Calculations on LaAu₄Sb₂ (space group R3̄m) with r²SCAN yield a magnetic moment per atom of 0.00 μ_B/atom.

With r²SCAN, we obtain for Sr₂CrWO₆ double perovskite (space group I4/m) a magnetic moment per atom of 0.20 μ_B/atom.

Calculations on TiO₂ (space group P4₂/nmc) with r²SCAN yield a cell volume per atom of 9.8 Å³/atom. When TiO2 (P42/mnm) is measured, the volume is 10.40 Å³/atom (diffraction).

With r²SCAN+U, we obtain for Li₄V₃O₇ (space group P1) a maximum atomic magnetic moment μ_max of 1.43 μ_B, a volume magnetization μ0M of 0.10 T and an energy of the lowest non-ferromagnetic order relative to the ferromagnetic state of -27 meV per magnetic atom.

Calculations on LiAgSe (space group Fddd) with r²SCAN yield a formation enthalpy of -0.77 eV atom⁻¹.

With HSE06+D3, we obtain for tetragonal BiOI a cell volume per atom of 23.2 Å³/atom. In the lab, it shows a volume of 24.16 Å³/atom (diffraction).

Calculations on Cr2Re2Mn (space group I4/mmm) with PBE yield a modulus of rigidity of 90 GPa and a Young's modulus of 241 GPa.

Calculations on La3Au3Bi4 (space group I-43d) with HSE06 yield a formation enthalpy of -0.96 eV atom⁻¹.